Simulation summary

LDA gives the zinc chloride ZnCl2 (R-3m) a bulk modulus of 29 GPa. Experimentally, ZnCl2 (distorted CdI2 type) has a bulk modulus of 45 GPa (high-pressure form).
MACE-MPA-0 (machine-learned potential) predicts that BaSr2Ru3O9 (P4/mmm) (-1% biaxial strain in the (100) plane) has a volume of 12.8 Å³/atom.
PBE gives a sheet of FeI2 (+1% biaxial strain in its plane) (remark: not the ground state) a density of states within about 0.2 eV of the Fermi level of 1.133 states/eV per atom, a spin polarisation near the Fermi level of -99.99 %, a largest spin moment on one atom of 3.463 μB, an energy relative to the unstrained cell of 1.588 meV/atom and a mean in-plane stress, positive in tension of 0.383 N/m.
PBE predicts that Bi2Se3O10 (C2/c) has a volume of 16.0 Å³/atom. When Bi2Se3O10 (C2/c) is measured, the volume is 14.59 Å³/atom (173 K, diffraction).
PET-OMAD-S (machine-learned potential) gives Mg6LuSc (P-6m2) a bulk modulus of 43 GPa.
r²SCAN+D3(BJ)-ATM predicts that Zr4GeO10 (Immm) has a computed smallest direct gap of 1.801 eV.
TPSS predicts that MnFe3N (Pm-3m) (-1% uniaxial strain along [110]) has a density of states within about 0.2 eV of the Fermi level of 0.606 states/eV per atom, a spin polarisation near the Fermi level of -42.67 % and a largest spin moment on one atom of 3.639 μB.
PBE predicts that ZrTa2N3 (C2/m) (at 5 GPa) has a density of states within about 0.4 eV of the Fermi level of 0.382 states/eV per atom.
rev-vdW-DF2 gives GaAlB2N4 (Imm2) a volume of 11.7 Å³/atom.
PBE gives the platinum nickel silicide PtNi7Si4 (Pmm2) (remark: doubtful: it includes the strain energy of another functional's geometry) an energy of formation of -0.48 eV/atom.
PBE gives intermetallic LuCoGa5 (P4/mmm) an energy of formation of -0.43 eV/atom.
SevenNet-0+D3(BJ) (machine-learned potential) gives double perovskite Cs2AgInBr6 (Fm-3m) a volume of 33.9 Å³/atom.